Crystal; Space group; Theory; Calculated band gap [eV]; experiment
rhombohedral LiSbSe2; R-3m, No. 166; G0W0 with spin-orbit coupling; 1.08; -
monoclinic AgHgVO4; C2, No. 5; HSE; 2.76; -
cubic SrAg2; Fd-3m, No. 227; r²SCAN; 0.00; -
orthorhombic Li2CeS3; Cmmm, No. 65; HSE; 1.93; -
Y5AlGe2; Ama2; r²SCAN; 0.00; -
rhombohedral CsICl2; R-3m, No. 166; an optimally tuned hybrid with spin-orbit coupling; 4.77; -
rhombohedral KNaBr2; R-3m, No. 166; HSE; 5.53; -
triclinic CsSi4(SeH)3Se7; P1, No. 1; DD-r2SCANH with spin-orbit coupling; 4.39; -
orthorhombic Cs2BrClF8; Immm, No. 71; HSE; 5.21; -
orthorhombic Cs3Pt2Ge2Br; Pmmn, No. 59; r2SCAN+rVV10; 0.00; -
orthorhombic AcSbTe; Cmce, No. 64; rev-vdW-DF2; 0.00; -
hexagonal CaNiAl9; P63/mmc, No. 194; r²SCAN; 0.00; -
orthorhombic CsCu2Cl3; Cmcm, No. 63; HSE; 3.66; CsCu2Cl3 (Cmcm): optical gap = 4.33 eV (film, 90 K, optical absorption)
tetragonal Tl4SeCl2; I-42d, No. 122; HSE; 1.61; -
tetragonal Cs5AcTe8; I-4, No. 82; HSE; 1.36; -
monoclinic LiBrF2; C2/m, No. 12; DD-r2SCANH with spin-orbit coupling; 4.46; -
tetragonal CeNCl; P4/nmm, No. 129; HSE; 2.46; -
trigonal SrZn2As2; P-3m1, No. 164; HSE; 1.15; -
Zr2NCl2; R-3m; r2SCAN+rVV10; 0.00; -
cubic LuRu; Pm-3m, No. 221; r²SCAN; 0.00; -
orthorhombic NaAlTe2; Pna21, No. 33; HSE; 3.07; -
monoclinic CuSi2P3; Cc, No. 9; HSE; 0.97; -
tetragonal La2WO6; I-42m, No. 121; HSE; 5.60; -
orthorhombic RaAsS3; Cmc21, No. 36; HSE; 2.23; -
orthorhombic TlOCN; Ima2, No. 46; r²SCAN; 2.82; -
KBeP; P4/nmm; HSE; 1.82; -
hexagonal RbYO2; P63/mmc, No. 194; r2SCAN+rVV10; 4.35; -
tetragonal Ag2SiP2; I-42d, No. 122; r2SCAN+rVV10; 0.26; -
cubic MgSc2O4; Fd-3m, No. 227; HSE; 5.73; -
Li2HgGeTe4; I-4; r2SCAN+rVV10; 1.23; -
tetragonal Cs4Pb4Cl3F9; P4mm, No. 99; HSE; 4.32; -
trigonal Cs3AuI2; P-3m1, No. 164; HSE; 3.73; -